Simulation summary

Q: What does r2SCAN give for KAuSe2 (potassium gold selenide) (#127) (remark: without LO-TO splitting)?
A: The highest-frequency Γ mode without LO–TO splitting is 226 cm-1.
When it is measured, the highest zone-centre phonon is 231 cm⁻¹ (far-infrared absorption).

Task: estimate the HSE06 result for KNa2P (potassium sodium phosphide) (#59) ((001) plane strained biaxially by +0.75%) (remark: without LO-TO splitting).
Answer: highest-frequency Γ mode without LO–TO splitting 232 cm-1